According to HSE06, the rhombohedral ScCu4P2 (11-20) surface in R-3m (thickness t = 7.8 Å) (remark: doubtful: it includes the strain energy of another functional's geometry) has a surface energy per unit area of 1.11 J/m^2.
According to HSE06, the orthorhombic Ca2Ni (010) surface in Pnma (thickness t = 7.9 Å) has a work function Φ of 2.75 eV.
According to PBEsol, tetragonal NbVFe2 in P4/mmm has an average DOS within approximately ±0.2 eV of the Fermi level of 1.011 states/eV per atom, a mean Fermi speed of 2.862 10⁵ m/s, a spin polarization near the Fermi level of -10.79 %, a VRH shear modulus G of 87.24 GPa, a Hill Young's modulus EH of 233.7 GPa and an elastic stiffness coefficient c11 of 406.7 GPa.
At the GW (G0W0 from PBEsol) level, the (010) surface of InGaS2 in P21/m (7.3 Å film) shows a computed VBM–CBM gap of 3.23 eV.
According to MS-B86bl, hexagonal Nb4B7C in P-6m2 has an average DOS within approximately ±0.4 eV of the Fermi level of 0.203 states/eV per atom.
At the LDA level, trigonal Nb2CuCS2 in P3m1 shows an average DOS within approximately ±0.4 eV of the Fermi level of 0.282 states/eV per atom.
At the PET-OMAD-S (machine-learned potential) level, Sc replacing Ta (Sc_Ta) (site 1 of 3) in monoclinic Hf3Ta4NbC8 in P2/m (on 1 of 8 sublattice sites) shows a ΔE_sub of -0.25 eV.
At the optB88-vdW level, hexagonal TiPdGe in P-62m shows an average DOS within approximately ±0.4 eV of the Fermi level of 0.652 states/eV per atom.
According to PBEsol, tetragonal Ti2V2Ir in I4/mmm has a cell volume per atom of 14.1 Å³ per atom.
At the HLE17 level, the rhombohedral In2O3 (0001) surface (thickness t = 4.9 Å) shows an EA of 4.89 eV. In experiments on In2O3 (Ia-3), the electron affinity is 4.5 eV.
At the HSE06 level, HfZr3Ni6 in Cm shows a computed VBM–CBM gap of 0.00 eV.
According to PBEsol, monoclinic CsFeI2Br in C2/m has a bulk modulus K of 8 GPa.
According to r²SCAN, a neutral Cu-on-Pd antisite defect (Cu_Pd) in rhombohedral Sc4PdCu2Ga in R-3m (32-site supercell) has an average outward movement of the atoms coordinating the defect site of -0.018 angstrom and a displacement d_max of the most displaced host atom of 0.018 angstrom.
At the PBEsol level, monoclinic SbAlTe3 in P21/m shows a frequency of the lowest Γ-point optical mode (negative values denote imaginary frequencies) of 20.68 cm-1.
At the PBEsol level, hexagonal Yb3AuIn3Ge2 in P-62m shows a cell volume per atom of 22.1 Å³ per atom. In the lab, it shows a volume of 22.77 Å³/atom (293 K, diffraction).
According to HSE06, the tetragonal Mg2YAu2 (100) surface in I4/mmm (thickness t = 6.1 Å) has a work function Φ of 3.62 eV.